Formula  Symmetry  System  Method  Remark  Result  experimental value
(11$\bar{2}$0)-oriented trigonal Cd1 Ni1 Sn1 Zn1 surface  P3m1, no. 156  6.3 Å slab  PBEsol  doubtful  density of states within about 0.2 eV of the Fermi level 0.574 states/eV per atom  -
TiGeO4  P-421m  (001) surface, 17.6 Å film  PBE  -  electron affinity 4.16 eV  -
(110)-oriented cubic I1 K1 surface  Pm$\bar{3}$m, no. 221  15.4 Å slab  PBE+SOC  doubtful: it includes the strain energy of another functional's geometry  surface energy 0.17 J/m²  I1 K1 (Fm-3m): surface energy 0.139 J/m² ((001) face, extrapolated to 0 K, cleavage or contact angle)
3R-WS$_{2}$  R3m, no. 160  sheet, thickness 1 layer  PBE  -  electron affinity 3.77 eV  -
Al2AsP  P4/mmm  -  PBE+D3(BJ)  -  bulk modulus 98 GPa  -
monoclinic S6 Si2 Sn1  C2, no. 5  -  PBE+D3  -  volume 23.6 Å³ per atom  -
tetragonal Co1 Ni1 Si4  P4/mmm, no. 123  -  PET-OMat-S (machine-learned potential)  -  volume 12.9 Å³ per atom  -
(10$\bar{1}$0)-oriented hexagonal C1 Si1 surface  P6$_{3}$/mmc, no. 194  12.5 Å slab  PBE  -  calculated band gap 0.00 eV  bulk C1 Si1 (6H, P63mc): band gap 3.02 eV (indirect)
2H-MoTe$_{2}$  -  sheet, 3-layer  rev-vdW-DF2  -  ionization potential 5.01 eV  MoTe2 (P63/mmc): ionisation energy 4.9 eV ((0001) face, photoemission)
Ga2AlNAs2  I-4m2  -  r2SCAN  doubtful: it includes the strain energy of another functional's geometry  formation energy -0.30 eV per atom  -
B2 AlNi  Pm$\bar{3}$m, no. 221  Ge-on-Al substitution, 1 out of 16  AM05  -  density of states within about 0.4 eV of the Fermi level 0.432 states/eV per atom  -
orthorhombic Al3 As3 Ga2 P2  Imm2, no. 44  -  r2SCAN  -  hole mass (harmonic mean over directions) 0.343 m_e  -
rhombohedral S1 Te1 W1  R3m, no. 160  sheet, thickness 1 layer  MACE-MPA-0+D3(BJ) (machine-learned potential)  -  cleavage energy 0.77 J/m²  -
(001)-oriented Cu2Sb-type MnAlGe surface  -  17.5 Å slab  PBE  doubtful: it includes the strain energy of another functional's geometry  surface energy 1.20 J/m²  -
Ge2SSe  Pmc21  sheet, 3 layers  rev-vdW-DF2  doubtful  ionization potential 4.91 eV  Ge2SSe (alloy, Pnma): ionisation energy 5.6 eV (XPS)
orthorhombic C2 Ta1 V1  Pmm2, no. 25  -  r2SCAN  -  net magnetic moment 0.39 μB per atom  -
(100)-oriented monoclinic Al1 As2 Ga1 surface  C2, no. 5  14.2 Å slab  PBE0@PBE  -  calculated band gap 2.14 eV  -
(11$\bar{2}$0)-oriented trigonal As1 Ga1 In1 N1 surface  P3m1, no. 156  7.5 Å slab  PBEsol  -  ionization potential 5.10 eV  -
trigonal Al1 C1 Ti1 W1  P$\bar{3}$m1, no. 164  Zn-on-Al substitution, 25% Zn substitution  PBE  -  density of states within about 0.4 eV of the Fermi level 0.409 states/eV per atom  -
monoclinic Ca5 Cd1 O6  P2/m, no. 10  -  HSE06@PBE  -  calculated band gap 4.55 eV  -
cubic Ga1 Nb4 Se8  F$\bar{4}$3m, no. 216  neutral Nb monovacancy, periodic cell with 26 atoms  PBE  -  density of states within about 0.4 eV of the Fermi level 0.518 states/eV per atom  -
trigonal Cd1 Hg1 Te2  P3m1, no. 156  -  PBEsol  -  lattice constant a 4.596 Å; lattice constant c 7.533 Å; density 6.846 g/cm³; mean distance to the nearest neighbour 2.816 Å; shortest distance between two atoms 2.813 Å  -
tetragonal O4 Sn3  P4$_{2}$/mbc, no. 135  -  r2SCAN  -  volume 16.7 Å³ per atom  -
(010)-oriented orthorhombic B2 Co1 Ni1 surface  Amm2, no. 38  8.8 Å slab  PET-OMat-S (machine-learned potential)  -  surface energy 2.73 J/m²  -
monoclinic Al3 N2 P2 Y1  Cm, no. 8  -  vdW-DF-C09  -  mean electron effective mass 0.36 electron masses  -
hexagonal Mo1 N1  P6$_{3}$/mmc, no. 194  -  PBE  -  lattice constant a 2.857 Å; lattice constant c 11.40 Å; density 9.065 g/cm³; mean distance to the nearest neighbour 2.164 Å; shortest distance between two atoms 2.147 Å  Mo1 N1 (hexagonal): density 9.2 g/cm³ (298 K)
(10$\bar{1}$0)-oriented wurtzite AlN surface  -  8.1 Å slab  HSE06@PBE  -  calculated smallest direct gap 3.828 eV  bulk AlN (adamantine, P63mc): band gap 6.2 eV (300 K)
Mg2Zn  -  (001) film, about 10 Å thick ({0001} on the underlying hexagonal axes), with Cd for the outermost Mg  PBE  -  mean distance to the nearest neighbour 2.916 Å; height between the outermost atoms 7.790 Å; distance from a replaced site to the nearest atom of the rest of the film 2.889 Å  -
(110)-oriented L10 PtFe surface  P4/mmm, no. 123  3.8 Å slab  PBEsol  -  calculated band gap 0.00 eV  -
W2GeSi3  Amm2  -  SevenNet-l3i5 (machine-learned potential)  -  lowest optical phonon at the zone centre (negative if imaginary) 64.47 cm⁻¹  -
monoclinic Al5 Ga1 P2 Sb4  Cm, no. 8  neutral interstitial Ga, 36-atom supercell, elemental reference states  PBEsol  -  formation energy 1.22 eV  -
rhombohedral Mg2 Ni1 Sn2 Zn1  R3m, no. 160  -  PBEsol  -  calculated band gap 0.00 eV  -